Task: estimate the DFT (PBE) result for CrAu4 (I4/m, no. 87) (antiferromagnetic order between adjacent (101) planes).
Answer: volume per atom 17.4 Å³ per atom

Task: estimate the DFT (PBEsol) result for NaGaSe2 (I4/mcm, no. 140).
Answer: volume per atom 22.4 Å³ per atom

Q: What does PET-OMAD-S (machine-learned potential) give for copper indium oxide (P3m1, no. 156) (uniaxially strained by +2% along [0001])?
A: The volume per atom is 13.7 Å³ per atom.
In experiments on unstrained CuInO2 (R-3m), the volume is 13.60 Å³/atom (diffraction).

Q: What does rev-vdW-DF2 give for β-SnF2 (P212121) (+2% uniaxial strain along [100])?
A: The volume per atom is 17.4 Å³ per atom.
Experiment gives unstrained SnF2 (P212121) a volume of 18.11 Å³/atom (diffraction).

Task: estimate the SevenNet-l3i5 (machine-learned potential) result for In2Al5As7 (I-4m2, no. 119).
Answer: volume per atom 25.3 Å³ per atom

Q: What does GFN1-xTB (tight binding) give for GeSi2 (P-3m1, no. 164)?
A: The volume per atom is 22.6 Å³ per atom.

Task: estimate the BLYP result for wurtzite Si0.5Ge0.5 (P6_3mc, no. 186).
Answer: volume per atom 23.2 Å³ per atom

Task: estimate the DFT (PBE) result for GaAl2N3 (Cm, no. 8).
Answer: volume per atom 11.0 Å³ per atom

Task: estimate the r2SCAN meta-GGA result for WC-type niobium(III) nitride (P-6m2, no. 187).
Answer: volume per atom 10.9 Å³ per atom
In the lab, NbN (P-6m2) shows a volume of 10.44 Å³/atom (diffraction).

Task: estimate the MACE-MPA-0 (machine-learned potential) result for CoRu3 (R-3m, no. 166).
Answer: volume per atom 13.3 Å³ per atom

Q: What does PBE+D3(BJ) give for Sn2SSe3 (Pm) (+2.4% uniaxial strain along [001])?
A: The volume per atom is 24.9 Å³ per atom.

Q: What does Stillinger-Weber (force field) give for CdHgTe2 (P3m1)?
A: The volume per atom is 33.8 Å³ per atom.